DFT results

Crystal	Space group	Case	Functional	Remark	Result	lab value
HfTaNb2Ni4Si8	I4mm, #107	ferromagnetically ordered	optB88-vdW	-	calculated energy band gap 0.00 eV	-
AuSe2Br6	P-1, #2	pressure: 2 GPa	r2SCAN+D3(BJ)	doubtful	largest Br–ligand distance in the first coordination shell 2.561 Å	-
Hf2AuAl	I4/mmm, #139	-	DFT-HSE06	-	cell volume per atom 18.7 A^3/atom	-
Ti3Mn2Pd	P4/mmm	-	DFT-r2SCAN	-	DOS near EF (about ±0.2 eV) 0.317 states/eV per atom	-
EuCa2Ga4	Immm, #71	-	DFT-PBEsol	-	cell volume per atom 23.4 A^3/atom	-
Sr3Au2Sn3Pb	P1, #1	67% unlike-species pairs, Cm ordering	HSEsol	-	calculated energy band gap 0.00 eV	-
MoWB	P4/mbm, #127	-	HISS	-	cell volume per atom 12.0 A^3/atom	-
SnSb4Se7	P-3m1, #164	-	rev-vdW-DF2	-	shear modulus (VRH average) 25.48 GPa; E_Hill 63.25 GPa; C11 89.01 GPa; C12 24.29 GPa; C13 26.33 GPa; C33 48.76 GPa	-
VW3S7Te	P3m1	-	optB86b-vdW	-	cell volume per atom 18.6 A^3/atom	-
In2S2Te	Immm, #71	-	SevenNet-l3i5 (machine-learned potential)	without LO-TO splitting	highest Γ-point phonon frequency 252 1/cm	-
YAlCO	R-3m, #166	-	SevenNet-0 (machine-learned potential)	-	shear modulus (VRH average) 71.59 GPa; E_Hill 184.7 GPa; C11 262.0 GPa; C12 103.8 GPa; C13 105.5 GPa; C33 182.5 GPa	-
BaPb3O4	P-62c, #190	-	DD-PBE0	-	calculated smallest valence-to-conduction band gap at the same k-point 3.083 eV	-
C18H8N4O2	C2/m	-	HSE06+D3	-	cell volume per atom 9.9 A^3/atom	volume = 10.04 Å³/atom (296 K, diffraction)
Ag2WBr6	R-3, #148	-	rev-vdW-DF2	-	power reflection coefficient at 589 nm 14.38 %; real part of the complex refractive index at 589 nm 2.046; extinction coefficient κ (λ = 589 nm) 0.529; real part of the complex refractive index at 193 nm 2.260; extinction coefficient κ (λ = 193 nm) 1.270	-
Cu4CdHgBr8	Amm2	-	GFN1-xTB (tight binding)	-	effective mass of electrons 0.55 m_0	-
PbSb2S4	R-3m, #166	-	rev-vdW-DF2	-	cell volume per atom 24.8 A^3/atom	-